DFT results

Q: What does rVV10 give for ZnHg4CdTe6 (space group Cm) (remark: doubtful: it includes the strain energy of another functional's geometry)?
A: The formation energy is -0.1 eV/atom.

Task: estimate the PET-OMat-S+D3(BJ) (machine-learned potential) result for lithium strontium orthosilicate (Li2SrSiO4) (space group P3121) (+2.25% shear, axes [11-20] and [1-100]).
Answer: total energy per atom referenced to zero strain 1.023 meV/atom and shear stress component 1.316 GPa

Task: estimate the PBEsol result for Ga2O3 (space group R-3).
Answer: volume per atom 10 Å³ per atom
Experimentally, Ga2O3 (C2/m) has a volume of 10.44 Å³/atom (273 K, diffraction).

Q: What does HSEsol give for Ga2Al2As3Bi (space group Pm) (under uniaxial strain of +0.5% in the [100] direction) (remark: doubtful: the step to a band edge, which was taken from another method's bands, may not hold here)?
A: The calculated band gap is 0.0 eV.

Q: What does LDA give for Cu2OSe (space group P3m1)?
A: The mean density of states in a window of roughly ±0.4 eV centred on EF is 0.429 states/eV per atom.

Task: estimate the WC result for L12 In3Y.
Answer: calculated band gap 0.0 eV
In experiments on it, the band gap is 0 eV (L1_2, a metal, no gap).

Q: What does PBEsol give for Ta2SrPbO6 (space group P4/mmm) (fixed BaSrTa2O6 cell)?
A: The calculated band gap is 0.0 eV.

Q: What does EAM (force field) give for Zr5CuPb3 (space group P63/mcm) (-1% biaxial strain in the (10-10) plane)?
A: The total energy per atom referenced to zero strain is -2.748 meV/atom and the ⟨σ∥⟩ (tension positive) is 0.842 GPa.